Computed values

DFT (PBEsol) predicts that LaPbTlF₆ (space group P3) has a density of 7.67 g/cm³.

DFT (PBEsol) predicts that AlZnPtLi (space group F-43m) has a logarithmic mean energy of the phonons that couple of 14.3 meV, a London penetration depth without defects of 28 nm, a coherence length without defects of 10082 nm and a product of λ and the phonons' mean square energy of 193 meV².

r2SCAN meta-GGA gives K3BaSbTe (space group P-6m2) a volume of 38.5 Å³ per atom.

r2SCAN+rVV10 gives Hg3ZrSe2Cl6 (space group P21/c) a volume of 26.9 Å³ per atom. When it is measured, the volume is 27.17 Å³/atom (diffraction).

r2SCAN meta-GGA predicts that AlMnPt₂ (space group Fm-3m) has a volume of 14.7 Å³ per atom.

r2SCAN meta-GGA predicts that Ba5Zr3Ti2O15 (space group R-3m) has a volume of 14.0 Å³ per atom.

full matrix elements in PBEsol, on HSE06's bands predicts that 4H-PbI₂ has an electron mobility from full matrix elements of 35 cm²/(V s).

r2SCAN meta-GGA predicts that K3PtC2 (space group P-31m) has a magnetic moment of 0.00 μB per atom.